DFT results

Q: What does r²SCAN give for PbGeSi (P-3m1) (-1.2% biaxial strain in the (0001) plane)?
A: The volume is 26.9 Å³ per atom.

Task: estimate the r²SCAN result for tetragonal Mg4ZnSeTe4 (I-4m2).
Answer: volume 31.1 Å³ per atom

Q: What does PET-OMAD-S+D3(BJ) (machine-learned potential) give for trigonal CdZnS2 (P3m1) (-2% biaxial strain in the (0001) plane)?
A: The volume is 20.7 Å³ per atom.

Task: estimate the SevenNet-l3i5 (machine-learned potential) result for tetragonal CoNi3 (I4/mmm).
Answer: volume 10.8 Å³ per atom

Task: estimate the r²SCAN result for orthorhombic Mo4Ir2PtAg (Pmm2).
Answer: volume 15.1 Å³ per atom

Task: estimate the PET-OMAD-S (machine-learned potential) result for tetragonal LuScNb2Si2 (P4mm).
Answer: volume 18.7 Å³ per atom

Measurements on FeSi2 (Cmce) find a volume of 12.54 Å³/atom (diffraction).
Task: estimate the HSE06 result for orthorhombic FeSi2.
Answer: volume 12.0 Å³ per atom

Task: estimate the MACE-MPA-0 (machine-learned potential) result for Zr3TiN (Pm-3m).
Answer: volume 18.2 Å³ per atom